We ran DFT (PBEsol) on NiAs-type MoN (P6₃/mmc) (+1.5% (0001) biaxial strain) and found that its volume is 10.0 Å³ per atom. Experimentally, unstrained MoN (P63mc) has a volume of 10.01 Å³/atom (diffraction).
We ran AM05 on Sn (P6₃/mmc) and found that its density of states within about 0.2 eV of the Fermi level is 0.041 states/eV per atom.
When CoInNi (P3m1) is calculated with rSCAN, the net moment is 0.00 μB per atom.
We ran DFT (PBE) on ZrHf₂O₆ (C222) and found that its volume is 25.1 Å³ per atom.
When Cd₃Ga₂SnO₈ (Cm) (-1.2% (001) biaxial strain) is calculated with DFT (LDA) (remark: doubtful), the hole mass (harmonic mean over directions) is 1.698 m_e.
When Hf₂GeSiO₈ (I4̄) is calculated with DFT (PBE), the mean electron mass is 1.14 electron masses.
We ran DFT (PBE) on Bi2RuFeO6 (R3) (remark: doubtful) and found that its spin polarisation near the Fermi level is 28.65 %.
We ran WC on La2TiMnO6 (Fm-3m) and found that its density of states within about 0.2 eV of the Fermi level is 0.283 states/eV per atom, its spin polarisation near the Fermi level is -93.81 % and its largest spin moment on one atom is 1.269 μB.